[rVV10] Ba2SCl2 (space group P-3m1): calculated Eg = 3.28 eV
[DFT-LDA] rhombohedral Y2ScAlS6 (space group R3, rhombohedral): ΔEf = -1.89 eV atom⁻¹
[HSE06 hybrid DFT] tetragonal VNi2Ag (space group P4/mmm, tetragonal), on the lattice of VPd2Ag (remark: without LO-TO splitting): maximum zone-center phonon frequency (no LO-TO splitting) = 238 cm⁻¹
[optB88-vdW] NbTe2Cl2 (space group C2/m): wavenumber of the lowest-lying optical phonon at the Brillouin zone centre (negative if imaginary) = 60.63 cm⁻¹
[HSE06 hybrid DFT] orthorhombic BaCa2Zn2 (space group Cmmm, orthorhombic): average DOS within approximately ±0.2 eV of the Fermi level = 0.660 states/eV per atom, G_VRH = 12.27 GPa, Young's modulus E in the Hill approximation = 30.71 GPa, Poisson's ratio νH in the Hill approximation = 0.251, aggregate compressional wave velocity VP = 3.336 km s⁻¹, polycrystalline transverse sound velocity = 1.924 km s⁻¹
[DFT (PBEsol)] WC-type NbN: average DOS within approximately ±0.2 eV of the Fermi level = 0.125 states/eV per atom
[PBEsol+SOC] NiO2F2 (space group P-1), on the lattice of PdO2F2: magnetic moment = 0.00 μB per atom
[HSE06 hybrid DFT] tetragonal NaBiW2O8 (space group I-4, tetragonal): calculated Eg^dir = 4.741 eV [lab value: NaBiW2O8 (alloy, I41/a): band gap 3.6 eV (10 K, optical transmission)]
[r2SCAN meta-GGA] rock-salt ZnO (space group Fm-3m), -0.5% uniaxial strain along [111]: elastic strain energy = 0.186 meV/atom, axial stress under uniaxial loading (tensile positive) = -1.226 GPa
[rev-vdW-DF2] 2H-SnS2 (space group P-3m1), -3% biaxial strain in the (0001) plane: wavenumber of the lowest-lying optical phonon at the Brillouin zone centre (negative if imaginary) = 201.6 cm⁻¹, mean phonon thermal conductivity κph at a temperature of 300 K = 13.00 W/(m·K), basal-plane (⊥ c) lattice thermal conductivity at T = 300 K = 18.44 W/(m·K), lattice thermal conductivity parallel to c (300 K) = 2.122 W/(m·K), κl,avg (300 K, no isotope scattering) = 13.40 W/(m·K) [lab value: SnS2 (P-3m1): thermal conductivity 3.45 W/(m K) (nanostructure, 16 nm, in the basal plane, 295 K, microfabricated thermoelectric measurement platform)]
[PET-OMAD-S+D3(BJ) (machine-learned potential)] KIrS2 (space group R3m), +1.5% uniaxial strain along [0001]: mean atomic volume = 19.1 Å³/atom
[r2SCAN meta-GGA] rhombohedral ordered IrAsTe0.75Se0.25 (space group R3, rhombohedral): static dielectric constant κ = 21.1